Computed values

C9H8BrNO2 (space group P-1), at 8 GPa
functional: HSE06+D3
calculated band-gap energy: 2.16 eV

Pb2SnO4 (space group I4/mmm), at 12 GPa
functional: HSE06
calculated band-gap energy: 2.98 eV

Y2OS2 (space group P21/c)
functional: r2SCAN
calculated band-gap energy: 2.96 eV

YLuLa2O6 (space group P-3m1)
functional: LDA
calculated band-gap energy: 1.90 eV

Hf3ZrO2Te2 (space group P3m1), on the lattice of Hf3ZrC2Te2
functional: MS-B86bl
calculated band-gap energy: 0.00 eV

Sn2PtS3Se3 (space group P3m1), -1% uniaxial strain along [1-100]
functional: HSE06+D3
calculated band-gap energy: 0.97 eV

Cs3VTe4 (space group I-43m)
functional: HSE03
calculated band-gap energy: 1.53 eV

Mg2SnS4 (space group I-42m), +2.4% biaxial strain in the (100) plane
functional: B1WC
calculated band-gap energy: 3.55 eV
experimental value: unstrained Mg2SnS4 (orthorhombic, Pnma): band gap 2.05 eV (approximate)

NbSn2Se6 (space group C2/m), on the lattice of NbSn2S6
functional: rev-vdW-DF2
calculated band-gap energy: 0.00 eV

Mn4Pd4Pt5 (space group I4/m)
functional: PBEsol+DMFT
calculated band-gap energy: 0.00 eV

Ca2ZrPt7P3 (space group I-4m2)
functional: HSEsol
calculated band-gap energy: 0.00 eV

WPd3 (space group Pm-3n)
functional: HSE06
calculated band-gap energy: 0.00 eV

C6H4N2Se (space group P21/c), at 1.5 GPa
functional: GW (G₀W₀@r²SCAN)
calculated band-gap energy: 5.36 eV

Pb6S5Se (space group C2/m), -0.8% uniaxial strain along [100]
functional: HSE06
calculated band-gap energy: 0.79 eV

GeSe (space group P63/mmc), +2.4% biaxial strain in the (10-10) plane, other dimensions held
functional: HSE06
calculated band-gap energy: 0.00 eV
experimental value: unstrained GeSe (orthorhombic, Pnma): band gap 1.1 eV (indirect)

SO2Cl2 (space group Fdd2), at 4 GPa
functional: r²SCAN+rVV10
calculated band-gap energy: 4.65 eV

BeHgCuSe3 (space group Imm2), on the lattice of BeHgCuS3
functional: r2SCAN
calculated band-gap energy: 0.00 eV

BaSr2CaMg4Co4Ga8 (space group I4/mmm)
functional: HSE06
calculated band-gap energy: 0.00 eV

HfWSe2Te2 (space group P3m1), at 1.5 GPa
functional: r²SCAN+rVV10
calculated band-gap energy: 0.00 eV

CS2 (space group Cmce), at 3 GPa
functional: HSE06+D3(BJ)
calculated band-gap energy: 3.16 eV

NbPt2Al5 (space group I4/mmm)
functional: SCAN+rVV10
calculated band-gap energy: 0.00 eV

Hf4MoIr3 (space group I4/mmm)
functional: HSE06
calculated band-gap energy: 0.00 eV

Cd3In (space group Pm-3m), +0.8% biaxial strain in the (001) plane
functional: PBEsol
calculated band-gap energy: 0.00 eV

NbMo2SiC4 (space group P3m1), P3m1 order with 30% unlike pairs
functional: r2SCAN
calculated band-gap energy: 0.00 eV

LuNbSe4 (space group C2/c)
functional: PBEsol
calculated band-gap energy: 0.00 eV

Na5CuAs2 (space group R-3m)
functional: HSE12s
calculated band-gap energy: 0.96 eV

C54 TiGe2
functional: HSE06
calculated band-gap energy: 0.00 eV
experimental value: band gap 0 eV (metallic, no gap)

FeNiCu2 (space group I-4m2), on the lattice of FePtCu2
functional: r2SCAN
calculated band-gap energy: 0.00 eV

BaSiN2 (space group I-42d)
functional: PBEsol
calculated band-gap energy: 2.19 eV
experimental value: BaSiN2 (Cmce): optical gap 4.1 eV (roughly, at an unstated temperature)

SrGeP2O8 (space group C2/m), +1.2% biaxial strain in the (001) plane
functional: GLLB-SC
calculated band-gap energy: 7.09 eV

Zr3Si (space group Pmmn)
functional: vdW-DF2
calculated band-gap energy: 0.00 eV
experimental value: Zr3Si (Ti3P type, P42/n): band gap 0 eV (a metal, no gap)

IrAgCu2 (space group P2/m)
functional: PBEsol
calculated band-gap energy: 0.00 eV